Computed values

tetragonal ordered Hf₀.₅Zr₀.₅GeO₄ [I-4m2]; r2SCAN+D3(BJ)-ATM; static dielectric constant: 13.9
triclinic CaMg₃P₂N₆ [P1]; r2SCAN; static dielectric constant: 9.6
orthorhombic Sr₂OIBr [Ima2], (100) in-plane biaxial strain of +1.5%, no out-of-plane cell relaxation; r2SCAN; static dielectric constant: 11.2
tetragonal double perovskite Sr₂CdWO₆, at a pressure of 6 GPa; r2SCAN; static dielectric constant: 23.1
triclinic GaAsSSe₃ [P1], same cell size and shape as GaPSSe₃; r2SCAN; static dielectric constant: 10.0
trigonal MgZn₂Se₃ [P3m1]; PBEsol; static dielectric constant: 9.3
MgAl₂O₄ spinel, -1.2% [111] uniaxial strain; PBEsol; static dielectric constant: 8.2 [expt.: unstrained MgAl2O4 (Fd-3m): static permittivity = 8.75 (microwave dielectric measurement)]
tetragonal MgSc₂SiN₄ [I-42m]; PBEsol; static dielectric constant: 11.6